Simulation summary

Formula & Space group & System & Theory & Mean atomic volume [Å³ per atom] & experiment \\
\hline
ZnMn3O4 & P21 & - & r2SCAN & 13 & - \\
Na$_2$MnP$_2$ & Ibam & - & r2SCAN & 21 & - \\
Hf$_2$Co$_3$NiSi$_4$ & P$\bar{4}$m2 & - & r2SCAN & 13 & - \\
MnPaF6 & Fm-3m & - & r2SCAN+U & 20 & - \\
BaHPO4·H2O & P1 & - & r2SCAN+rVV10 & 11 & - \\
Ta$_3$NbSe$_2$ & P4mm & - & r2SCAN+rVV10 & 19 & - \\
NaCl$_3$ & Pc & - & r2SCAN & 28 & - \\
Th3Pd5-type Y$_3$Si$_5$ & - & - & r2SCAN & 20 & - \\
Fe$_3$Pb & Pm$\bar{3}$m & - & r2SCAN & 15 & - \\
Li$_{10}$Mn$_8$Ni$_9$Ge$_9$ & I$\bar{4}$m2 & - & r2SCAN & 12 & - \\
InAlTeO6 & P2 & - & r2SCAN & 11 & - \\
RbBe$_2$F$_5$ & P321 & - & HSE06 & 15 & RbBe2F5 (P1): volume 14.31 Å³/atom (diffraction) \\
NaMg$_2$PCl$_2$ & R$\bar{3}$m & - & r2SCAN+rVV10 & 23 & - \\
Li$_3$Co$_5$O$_{10}$ & C2/m & - & r2SCAN+U & 9 & - \\
GaIrSe$_2$ & Pmc2$_1$ & NM calculation & r2SCAN+rVV10 & 20 & - \\
CsTaCl$_6$ & R$\bar{3}$ & - & r2SCAN+rVV10 & 28 & - \\
Sr$_2$Hg$_2$Te$_3$F$_2$ & I$\bar{4}$m2 & - & r2SCAN & 28 & - \\
NaVSb & Pmma & - & r2SCAN & 24 & - \\
ScTcSn$_4$ & I4/mcm & - & r2SCAN & 22 & - \\
XeO$_3$ & Pnma & - & r2SCAN+D4 & 18 & - \\
LaNi$_4$CuSb$_3$ & Cmcm & - & r2SCAN & 18 & - \\
Ba2NiSi3 & P-62m & no spin & PBE & 28 & - \\
Ca$_3$P$_3$N$_7$ & P2/c & - & r2SCAN & 12 & - \\
CsKFe4O7 & F-43m & - & r2SCAN+U & 15 & - \\